1. cubic BiNiSc (F-43m), on the lattice of ScNiSb: GGA-PBEsol largest atomic spin magnetic moment 0.000 μ_B
2. CaZrV2O8 (I-4m2): PBE+U largest atomic spin magnetic moment 0.000 μ_B
3. CdCl2-type CoCl2 (R-3m), +1.6% uniaxial strain along [11-20], other dimensions held: LDA+U largest atomic spin magnetic moment 2.694 μ_B; vs measured: unstrained CoCl2 (rhombohedral, R-3m): ordered moment = 3.1 μB (for Co, neutron diffraction)
4. CrS2O6 (P21/c): PBE+U largest atomic spin magnetic moment 2.880 μ_B
5. Pb2FeAsO6 (Fm-3m), at 5 GPa: GGA-PBE largest atomic spin magnetic moment 4.069 μ_B
6. BaSrNiWO6 (F-43m), +1.6% uniaxial strain along [001]: mBJ largest atomic spin magnetic moment 1.809 μ_B
7. FeLiI4, 2D form: AM05 largest atomic spin magnetic moment 3.515 μ_B
8. rhombohedral MnLiF3 (R-3), -1.5% biaxial strain in the (11-20) plane: r²SCAN largest atomic spin magnetic moment 4.594 μ_B, E(ε) − E(0) 1.970 meV/atom, average of the two in-plane principal stresses (tension taken as positive) -1.554 GPa
9. rhombohedral Ti3NiLi2O8 (R3): PBE+U largest atomic spin magnetic moment 1.800 μ_B
10. rhombohedral CrAgS2 (R3m), +2% biaxial strain in the (0001) plane: HSEsol largest atomic spin magnetic moment 2.814 μ_B; vs measured: CrAgS2 (R3m): ordered moment = 2.66 μB (for Cr, at 1.5 K, by neutron diffraction, on a powder)
11. trigonal ZnCoO2 (P3m1), +2.4% biaxial strain in the (0001) plane, other dimensions held: GGA-PBEsol largest atomic spin magnetic moment 2.525 μ_B, E(ε) − E(0) 11.26 meV/atom, average of the two in-plane principal stresses (tension taken as positive) 6.755 GPa
12. trigonal Sn2VS5Se (P3m1), -2.4% uniaxial strain along [1-100]: HSEsol largest atomic spin magnetic moment 1.448 μ_B
13. antifluorite ReK2Br6: GGA-PBEsol (remark: not the ground state) largest atomic spin magnetic moment 2.162 μ_B
14. perovskite NiKF3, -1.2% uniaxial strain along [110]: GGA-PBE largest atomic spin magnetic moment 1.537 μ_B, E(ε) − E(0) 0.677 meV/atom, σ_uniaxial (tensile > 0) -1.187 GPa; vs measured: unstrained NiKF3 (perovskite, Pm-3m): ordered moment = 2.2 μB (for Ni)
15. CoNiF4 (Cmmm): GGA-PBE largest atomic spin magnetic moment 2.571 μ_B
16. hexagonal MnZr6Te2 (P-62m), +3% biaxial strain in the (10-10) plane: HSE largest atomic spin magnetic moment 3.474 μ_B